First-principles data

Crystal & Space group & Case & experiment & Method & Remark & Result \\
\hline
L12 Fe$_{3}$Ge & - & - & a = 3.66 Å (cubic L1_2 (ε1)) & DFT (PBEsol) & - & lattice constant a 3.584 Å; density 8.661 g/cm³; mean distance to the nearest neighbour 2.534 Å; shortest distance between two atoms 2.534 Å \\
tetragonal ZnLi$_{2}$Cl$_{4}$ & I4$_{1}$/amd, no. 141 & point defect Te$_{\mathrm{Cl}}$, 1 out of 16 & - & DFT (PBEsol) & - & lattice constant a 7.272 Å; lattice constant c 10.48 Å; mean distance from the doped site to its 4 nearest neighbours 2.734 Å; change in volume per atom 3.373 % \\
3R-WS2 & R3m & sheet, 1 layer & - & GLLB-SC & - & hole mass (harmonic mean over directions) 0.411 m_e \\
Li4RhH4 & I4/m & - & volume 9.18 Å³/atom (diffraction) & PET-MAD-S 1.6 (machine-learned potential) & - & volume 8.7 Å³ per atom \\
orthorhombic SiGe & Pmna, no. 53 & (100) surface, 7.9 Å slab, dangling bonds saturated with H & - & DFT (PBE) & - & ionization energy 4.63 eV \\
monoclinic Mo$_{2}$TiHfSi$_{4}$ & C2/m, no. 12 & (100) surface, film thickness 18.8 Å & - & optB88-vdW & - & work function 4.30 eV \\
rhombohedral NiCoSi$_{4}$ & R-3m, no. 166 & point defect Ga$_{\mathrm{Co}}$, 1 out of 4 & - & DFT (PBEsol) & - & substitution energy 3.92 eV \\
orthorhombic Al$_{2}$Sc$_{3}$N$_{5}$ & Immm, no. 71 & (010) surface, film thickness 8.9 Å & - & DFT (PBE) & - & mean distance to the nearest neighbour 2.118 Å; distance between the film's outermost nuclei 6.707 Å; shortest distance between two atoms 2.048 Å \\
tetragonal In$_{3}$P$_{2}$As & I-4m2, no. 119 & (100) surface, film thickness 4.3 Å & - & DFT (PBE) & - & surface energy 0.42 J/m² \\
tetragonal Al$_{4}$CuAu & I422, no. 97 & - & - & EAM (force field) & - & volume 17.3 Å³ per atom \\
GeSi5N8 & Pm & neutral Si vacancy (site 5 of 5), 28-atom cell & - & DFT (PBE) & - & mean outward shift of the defect site's first shell of neighbours 0.091 Å; largest shift of a host atom 0.161 Å \\
NiP3 & Im-3 & neutral Ni vacancy, 32-atom cell & - & DFT-LDA & - & density of states within about 0.4 eV of the Fermi level 0.370 states/eV per atom \\
trigonal Ga$_{2}$In$_{2}$SSe$_{3}$ & P3m1, no. 156 & point defect v$_{\mathrm{Se}}^{0}$ (site 3 of 3), 32-atom simulation cell & - & hybrid DFT (HSE06) & - & calculated gap between filled and empty levels 0.501 eV \\
orthorhombic AlInN$_{2}$ & Pna2$_{1}$, no. 33 & - & - & PET-OMAD-S (machine-learned potential) & - & volume 12.7 Å³ per atom \\
MnP-type VS & - & (100) surface, film thickness 8.8 Å & - & DFT (PBEsol) & - & work function 4.87 eV \\
InGaAl2N4 & Pm & - & - & revPBE+D3(BJ) & - & calculated widest gap near the Fermi level 1.741 eV; calculated gap between filled and empty levels 1.741 eV \\
rhombohedral Sc$_{2}$SeTe$_{2}$ & R-3m, no. 166 & ultrathin sheet, 1 monolayer & - & optB86b-vdW & - & cleavage energy 0.39 J/m² \\
ζ-Fe2N-type W$_{2}$C & - & point defect C$_{\mathrm{i}}^{0}$, W-rich case, periodic cell with 24 atoms & - & DFT (PBEsol) & - & formation energy 1.84 eV \\
trigonal LaCaNaI$_{6}$ & P312, no. 149 & (11-20) surface, film thickness 4.0 Å & - & DFT (PBE) & - & electron affinity 3.74 eV \\
tetragonal Ga$_{2}$Sc$_{3}$N$_{5}$ & I4/mmm, no. 139 & (110) surface, film thickness 6.6 Å & - & DFT-LDA & doubtful: it includes the strain energy of another functional's geometry & surface energy 1.28 J/m² \\
trigonal Hf$_{4}$S$_{2}$Se$_{3}$Te$_{3}$ & P3m1, no. 156 & point defect Ta$_{\mathrm{Hf}}$ (site 3 of 4), 1 out of 12 & - & PBE+D3(BJ) & - & substitution energy 1.76 eV \\
trigonal FeTiS$_{2}$ & P-3m1, no. 164 & (10-10) surface, film thickness 11.6 Å & - & vdW-DF2 & doubtful & work function 4.81 eV \\
monoclinic Pb$_{4}$Tl$_{3}$CsBr$_{12}$ & Pm, no. 6 & - & - & DFT (PBE) & doubtful & hole mass (harmonic mean over directions) 1.909 m_e \\
rhombohedral SnZr$_{3}$GeC$_{3}$ & R3m, no. 160 & - & - & PET-MAD-S 1.6 (machine-learned potential) & - & formation energy 0.07 eV per atom \\
WMo3Se3Te5 & Pm & neutral Se vacancy (next to 2 Mo and 1 W), 24-atom cell, from the pure elements & - & r2SCAN+rVV10 & doubtful: it includes the strain energy of another functional's geometry & formation energy 2.36 eV \\
hexagonal MoTaC$_{2}$ & P-6m2, no. 187 & point defect Nb$_{\mathrm{Ta}}$, x_Nb = 25% & - & DFT (PBE) & - & density of states within about 0.4 eV of the Fermi level 0.507 states/eV per atom \\
orthorhombic Ni$_{2}$Fe$_{3}$ & Immm, no. 71 & - & - & DFT (PBE) & - & lattice constant a 2.627 Å; lattice constant b 3.282 Å; lattice constant c 13.32 Å; density 8.241 g/cm³; mean distance to the nearest neighbour 2.466 Å; shortest distance between two atoms 2.452 Å \\
NiAs-type CrSb & - & (11-20) surface, film thickness 8.0 Å & - & revPBE & - & density of states within about 0.4 eV of the Fermi level 0.572 states/eV per atom; spin polarisation near the Fermi level 42.68 %; largest spin moment on one atom 3.732 μB \\
monoclinic ZrSeS$_{2}$ & Pm, no. 6 & - & - & PET-OMAD-S+D3(BJ) (machine-learned potential) & - & lowest optical phonon at the zone centre (negative if imaginary) 63.87 cm⁻¹ \\
orthorhombic AlCu$_{2}$Au & Pmmm, no. 47 & (110) surface, film thickness 6.6 Å & - & revPBE & doubtful: it includes the strain energy of another functional's geometry & surface energy 0.71 J/m² \\
trigonal Cd$_{2}$BaCTe & P3m1, no. 156 & - & - & hybrid DFT (HSE06) & - & calculated smallest direct gap 0.578 eV \\
monoclinic PtSSe & P2$_{1}$/m, no. 11 & ultrathin sheet, thickness of 2 layers & - & DFT (PBE) & - & electron affinity 4.48 eV \\